First-principles data

When the sodium chromium sulfide NaCrS2 (No. 164) is calculated with DFT (LDA), the maximum site-projected spin moment is 2.956 μB. As measured, NaCrS2 (O3-type layered, rhombohedral, R-3m) has an ordered moment of 3 μB (for Cr, quoted experimental value).